Within rVV10, As₂SSe₂ (R-3m, no. 166) is found to have an average volume per atom of 23.2 Å³/atom.
Within GGA-PBEsol, cadmium selenide (CdSe) (R3m, no. 160) (-2% uniaxial strain along [1-100]) is found to have an average volume per atom of 28.0 Å³/atom. When unstrained CdSe (P63mc) is measured, the volume is 28.05 Å³/atom (diffraction).
Within r²SCAN, Hg₇S₂Se₃Te₂ (R3m, no. 160) is found to have an average volume per atom of 30.2 Å³/atom.
Zn₃S₂Se (I-4m2, no. 119) (-1.5% biaxial strain in the (100) plane) was studied in Stillinger-Weber (force field), where its average volume per atom equals 20.6 Å³/atom.
titanium niobium tin arsenide (TiNbSn₂As₂) (P4mm, no. 99) was studied in HSE, where its average volume per atom equals 19.6 Å³/atom.
Hf4TiS6Se4 (P3m1) (+0.5% uniaxial strain along [1-100]) was studied in rVV10, where its average volume per atom equals 23.4 Å³/atom.
Within GGA-PBEsol, intermetallic LuIr₂ (Fd-3m, no. 227) is found to have an average volume per atom of 17.1 Å³/atom. Measurements on it find a volume of 17.18 Å³/atom (diffraction).
intermetallic WNi₄ (R-3m, no. 166) was studied in EAM (force field), where its average volume per atom equals 12.4 Å³/atom. When WNi4 (I4/m) is measured, the volume is 11.67 Å³/atom (diffraction).
Nb₃Si₅As (C2, no. 5) was studied in GGA-PBEsol, where its average volume per atom equals 14.6 Å³/atom.
Within r²SCAN, hafnium titanium oxide (HfTi₂O₆) (Cm, no. 8) is found to have an average volume per atom of 11.7 Å³/atom.
Within PET-OMAD-S (machine-learned potential), In7P2AsSb4 (R3m) is found to have an average volume per atom of 30.9 Å³/atom.
Mg₃BN₃ (P4/mmm, no. 123) was studied in MS-PBEl, where its average volume per atom equals 10.9 Å³/atom. When Mg3BN3 (P63/mmc) is measured, the volume is 12.46 Å³/atom (diffraction).
Zr2Zn3Ge (Pmm2) was studied in SG4, where its average volume per atom equals 16.6 Å³/atom.
BaO (F-43m) was studied in LDA, where its average volume per atom equals 24.3 Å³/atom.
NaCl-type SnS was studied in HSE, where its average volume per atom equals 24.5 Å³/atom. Experiment gives it a volume of 24.39 Å³/atom (diffraction).
Y2Fe2CSi2 (C2/m) (at 1.5 GPa) was studied in HSE, where its average volume per atom equals 14.9 Å³/atom.
barium aluminum tantalum oxide (Ba₂AlTaO₆) (Fm-3m, no. 225) (at 10 GPa) was studied in GGA-PBEsol, where its average volume per atom equals 11.9 Å³/atom.
Within SevenNet-0 (machine-learned potential), SrCaCl₂Br₂ (P-1, no. 2) is found to have an average volume per atom of 31.7 Å³/atom.
Within SevenNet-0 (machine-learned potential), Ta₄CP (C2/m, no. 12) (remark: doubtful: it relaxed to a cell whose proportions differ from the given one's by over 8%) is found to have an average volume per atom of 16.3 Å³/atom.
lead mercury sulfide (PbHgS₂) (C2/m, no. 12) was studied in LDA, where its average volume per atom equals 22.1 Å³/atom.
CsRbGeCl4 (I4mm) was studied in PET-MAD-S 1.6 (machine-learned potential), where its average volume per atom equals 33.0 Å³/atom.
Within LDA, Cs₃PS₃ (R3m, no. 160) (+1.5% uniaxial strain along [1-100]) is found to have an average volume per atom of 30.7 Å³/atom.
Within HSE, TiNiPd2 (P4/mmm) is found to have an average volume per atom of 13.6 Å³/atom.
magnesium selenide (MgSe) (Cm, no. 8) was studied in HSE, where its average volume per atom equals 26.4 Å³/atom.
Hg₅S₂Se₃ (Imm2, no. 44) was studied in GGA-PBEsol, where its average volume per atom equals 27.4 Å³/atom.
Within GGA-PBEsol, intermetallic Mg₂Pd₃Zn (P4/mmm, no. 123) is found to have an average volume per atom of 14.9 Å³/atom.
Within GGA-PBEsol, intermetallic HfPd₃ (Pm-3m, no. 221) is found to have an average volume per atom of 15.5 Å³/atom. Measurements on HfPd3 (P63/mmc) find a volume of 15.57 Å³/atom (diffraction).
W₃VSi₂C₆ (P3m1, no. 156) (at 5 GPa) was studied in mBEEF, where its average volume per atom equals 11.4 Å³/atom.
Cs₂SN₂ (R-3m, no. 166) was studied in PET-MAD-S 1.6+D3(BJ) (machine-learned potential), where its average volume per atom equals 29.2 Å³/atom.
NiAl (P213) was studied in r²SCAN, where its average volume per atom equals 12.0 Å³/atom. Measurements on NiAl (Pm-3m) find a volume of 11.96 Å³/atom (diffraction).
lithium zirconium selenide (LiZrSe₂) (P-3m1, no. 164) was studied in r2SCAN+D3(BJ), where its average volume per atom equals 19.7 Å³/atom.
potassium lead hafnium telluride (K₂PbHfTe₄) (P2/m, no. 10) (at 0.5 GPa) was studied in BLYP, where its average volume per atom equals 37.6 Å³/atom.